DFT results

When tetragonal SiGe3S8 (space group I-42m) is calculated with HSE06+D3(BJ), the volume per atom is 21 A^3/atom.

We ran r²SCAN+rVV10 on tetragonal ScTiNi4Al2 (space group P4/mmm) and found that its volume per atom is 13 A^3/atom.

We ran PET-MAD-S 1.6 (machine-learned potential) on orthorhombic SrMgZn2F8 (space group Cmmm) and found that its volume per atom is 13 A^3/atom.

When rhombohedral BeCdSSe (space group R3m) is calculated with r2SCAN, the volume per atom is 21 A^3/atom.

When tetragonal Al6PAs5 (space group P-4m2) (under 2 GPa) is calculated with TM, the volume per atom is 22 A^3/atom.

When rhombohedral SnHgSe2 (space group R3m) is calculated with rVV10, the volume per atom is 32 A^3/atom.

We ran SevenNet-0 (machine-learned potential) on Ag2NiAl3 (space group P4/mmm) (remark: doubtful: it relaxed to a cell whose proportions differ from the given one's by over 8%) and found that its volume per atom is 15 A^3/atom.

When WMoRhPt (space group Pmmm) is calculated with r2SCAN, the volume per atom is 15 A^3/atom.

When tetragonal Cd3HgTl4Cl4 (space group I-42m) is calculated with PBEsol, the volume per atom is 28 A^3/atom.

When tetragonal Ir8PdPt (space group P4/m) is calculated with r²SCAN+SOC, the volume per atom is 14 A^3/atom.

When LaIrZn (space group P-6m2) is calculated with PET-MAD-S 1.6 (machine-learned potential), the volume per atom is 22 A^3/atom.

We ran PBEsol on monoclinic In2AlGaPAs3 (space group Cm) and found that its volume per atom is 25 A^3/atom.

When rhombohedral Na2RuBr6 (space group R-3) is calculated with rVV10, the volume per atom is 28 A^3/atom.

When rhombohedral Zr2CrFe3 (space group R-3m) is calculated with PET-OMat-S (machine-learned potential) (remark: not the ground state), the volume per atom is 14 A^3/atom.

When tetragonal InGaAl2P4 (space group P-42m) (+0.8% uniaxial strain parallel to [001]) is calculated with TM, the volume per atom is 21 A^3/atom.

We ran r2SCAN on hexagonal H4NF and found that its volume per atom is 10 A^3/atom. In experiments on it, the volume is 10.17 Å³/atom (diffraction).